Simulation summary

BaMn2Sb2 (space group I4/mmm); DFT-LDA (remark: not the ground state); DOS near EF (about ±0.2 eV) 1.005 states/eV per atom; spin polarisation near the Fermi level -32.62 %; maximum local spin moment 3.134 Bohr magnetons; vs measured: ordered moment 3.83 μB (tetragonal ThCr2Si2-type, single crystal, for Mn, 6 K, single-crystal neutron diffraction)
Ba₂O₆TaZr (space group P4/mmm); DFT (PBE); DOS near EF (about ±0.2 eV) 0.188 states/eV per atom
AuGa3 (space group Amm2), +4.5% shear strain between [010] and [100]; DFT (PBEsol); DOS near EF (about ±0.2 eV) 0.365 states/eV per atom; ⟨vF⟩ 10.26 10⁵ m/s; strain energy 2.431 meV atom⁻¹; shear stress τ 1.004 GPa
C₂SiTa (space group Pmm2); DFT (PBE); DOS near EF (about ±0.2 eV) 0.357 states/eV per atom
WAsI (space group P-6m2); DFT (PBE); DOS near EF (about ±0.2 eV) 0.857 states/eV per atom
Li₂PdPtZn₄ (space group R-3m); DFT (PBEsol); DOS near EF (about ±0.2 eV) 0.293 states/eV per atom; Hill-averaged shear modulus GH 38.87 GPa; Young's modulus (Voigt–Reuss–Hill average) 105.8 GPa; single-crystal elastic constant C11 217.6 GPa; single-crystal elastic constant C12 94.28 GPa; single-crystal elastic constant C13 68.91 GPa
Cu₃NiRu (space group I4mm), -2.4% biaxial strain in the (110) plane, other dimensions held; DFT-LDA; DOS near EF (about ±0.2 eV) 0.928 states/eV per atom
As₂W (space group I4/mmm); PBE+D3(BJ); DOS near EF (about ±0.2 eV) 0.613 states/eV per atom
La₂MnO₆Si (space group P4/mmm); DFT (PBEsol); DOS near EF (about ±0.2 eV) 0.209 states/eV per atom; spin polarisation near the Fermi level -68.03 %; maximum local spin moment 3.020 Bohr magnetons
FeLaSi (space group P4/nmm); revPBE; DOS near EF (about ±0.2 eV) 0.949 states/eV per atom
LuNi₄Sn (space group F-43m); DFT (PBE); DOS near EF (about ±0.2 eV) 0.840 states/eV per atom
InNbS4 (space group P-6m2), +3% uniaxial strain along [11-20]; r²SCAN+rVV10; DOS near EF (about ±0.2 eV) 0.970 states/eV per atom
HfSe₂Te₂Zr (space group Pm), -2.4% uniaxial strain along [001]; PBE+D3(BJ); DOS near EF (about ±0.2 eV) 0.229 states/eV per atom; strain energy 4.319 meV atom⁻¹; uniaxial stress (tension positive) -2.089 GPa
AuCu3-type Tl₃Y (space group Pm-3m); DFT (r2SCAN); DOS near EF (about ±0.2 eV) 0.463 states/eV per atom
Au₂In₃Pd (space group P3m1); DFT (PBEsol); DOS near EF (about ±0.2 eV) 0.315 states/eV per atom
CCo₃Li (space group Pm-3m), no spin; DFT (PBE); DOS near EF (about ±0.2 eV) 1.446 states/eV per atom; total energy with respect to the ferromagnetically initialised solution 39.34 meV per Co atom
NbRe3 (space group P2/m); DFT (PBEsol); DOS near EF (about ±0.2 eV) 0.893 states/eV per atom; ⟨vF⟩ 5.205 10⁵ m/s; Drude ħω_p (rms average over x, y and z) 7.697 eV; directionally averaged resistivity–mean free path product 5.511 10⁻¹⁶ Ω m²
CN₄Ti₄V (space group Immm), -0.8% biaxial strain in the (001) plane; DFT (PBE); DOS near EF (about ±0.2 eV) 0.460 states/eV per atom
CaO₄SrV (space group I4mm); DFT (PBEsol); DOS near EF (about ±0.2 eV) 0.301 states/eV per atom; spin polarisation near the Fermi level 81.64 %; maximum local spin moment 0.713 Bohr magnetons
Hf₄S₃SeTe₄, nanosheet; DFT (r2SCAN); DOS near EF (about ±0.2 eV) 0.132 states/eV per atom
LaLuSn₆ (space group P4/mmm); DFT (r2SCAN); DOS near EF (about ±0.2 eV) 0.499 states/eV per atom
S₂Se₂SnTa, nanosheet; DFT (PBE); DOS near EF (about ±0.2 eV) 0.423 states/eV per atom
CoFe₂ (space group I4/mmm); WC (remark: not the ground state); DOS near EF (about ±0.2 eV) 1.719 states/eV per atom; ⟨vF⟩ 2.491 10⁵ m/s; spin polarisation near the Fermi level 39.54 %; maximum local spin moment 1.887 Bohr magnetons
B₄Hf₃NZr₂ (space group R3m); DFT (PBE); DOS near EF (about ±0.2 eV) 0.363 states/eV per atom